r2SCAN meta-GGA gives ScMg2 in Cmcm a Vzz(Sc) of -0.80 ×10²¹ V/m², an EFG asymmetry parameter η at the Sc site of 0.49, a modulus of the scandium nuclear quadrupole coupling e²Qq/h of 4.24 MHz and a position of the highest-frequency peak in the scandium NQR spectrum of 0.885 MHz.

r²SCAN+rVV10 gives Sr6TeSe5 in C2/m a m*h (4° off [101]) of 0.79 mₑ, a mh* (∥ b) of 0.81 mₑ and a m*h (4° off [10−1]) of 0.85 mₑ.

r2SCAN meta-GGA gives LiBeH3 in P-1 a m*h (14° off [111]) of 0.82 mₑ, a m*h (19° off [1−11]) of 2.7 mₑ and a m*h (22° off [10−1]) of 9.9 mₑ.

r2SCAN meta-GGA predicts that BaSr2In3 in P4/mmm has an enthalpy of formation of -0.53 eV per atom.

r2SCAN meta-GGA predicts that Ag4Au4In in I4/mmm has an Im ε_inter at ħω = 3 eV of 4.7 and an Im ε_inter at ħω = 5 eV of 4.0.

r2SCAN meta-GGA gives L21 UAu2In an enthalpy of formation of -0.48 eV per atom.

r2SCAN meta-GGA gives Ca2AgSn in P4/mmm a mean atoms-in-molecules (AIM) basin volume for Ca of 15.1 Å^3, a mean atoms-in-molecules (AIM) basin volume for Ag of 34.1 Å^3 and a mean atoms-in-molecules (AIM) basin volume for Sn of 42.1 Å^3.

When BaZn(BO3)F (P-6) is measured, the optical gap is 5.56 eV (UV cut-off). r²SCAN with spin–orbit coupling gives BaZn(BO3)F in P-6 a band gap Eg including spin-orbit coupling (r2SCAN) of 4.24 eV.

r²SCAN+U+rVV10 predicts that Mn2Ti2O5Br2 in I4/mmm has an enthalpy of formation of -2.44 eV per atom.

r²SCAN+U gives CaPu(PO4)2 in C2/m an abs(m_spin) on Pu (SOC) of 3.41 μ_B and a total spin mag. moment incl. SO coupling of 3.85 μB per formula unit.

r2SCAN meta-GGA gives Sr2Pd2Au in Immm a modulus of the palladium nuclear quadrupole coupling e²Qq/h of 221 MHz and a position of the highest-frequency peak in the palladium NQR spectrum of 63.6 MHz.

r2SCAN meta-GGA predicts that Rb2KZnF6 in I4/m has a ρλ along the worst axis of 54.2 ×10⁻¹⁶ Ω m² and a spin polarization of the current of -100 %.

r²SCAN+U+rVV10 gives Na2NiCl5 in P21/m an electron effective mass for density of states calculations of 4.2 mₑ, a conduction-band effective DOS at 300 K of 2.2e+20 cm⁻³, a ΔE to next CB (same spin) of 0.43 eV, a hole eff. mass of 8.3 mₑ, a m*_DOS,h of 14 mₑ and a hole effective density of states (Nv) at 300 K of 1.4e+21 cm⁻³.

r2SCAN meta-GGA predicts that Bi2ZnRhO6 in R3 has a first-neighbor distance r(Rh–O) of 2.01 Å, a first-neighbor distance r(Zn–O) of 2.02 Å and a first-neighbor distance r(Bi–O) of 2.30 Å.

r2SCAN meta-GGA predicts that Y2Pd5Pt5 in Pmmm has an unscreened Drude plasma energy of 4.71 eV, an unscreened plasma energy (minimum over polarisation directions) of 3.95 eV, a ħω of the lowest plasmon of 8.42 eV, a plasmonic figure of merit −ε′/ε″ at 633 nm of 0.49, a solar absorptance at zero transmittance of 33 % and a VLT (10 nm film) of 22 %.

r²SCAN+rVV10 gives PdSnBi in F-43m an unscreened Drude plasma energy of 6.88 eV, a ħω of the lowest plasmon of 12.42 eV, a plasmonic figure of merit −ε′/ε″ at 633 nm of 0.49, a solar absorptance at zero transmittance of 30 %, a VLT (10 nm film) of 21 % and an average imaginary part of the interband relative permittivity (800–2500 nm) of 30.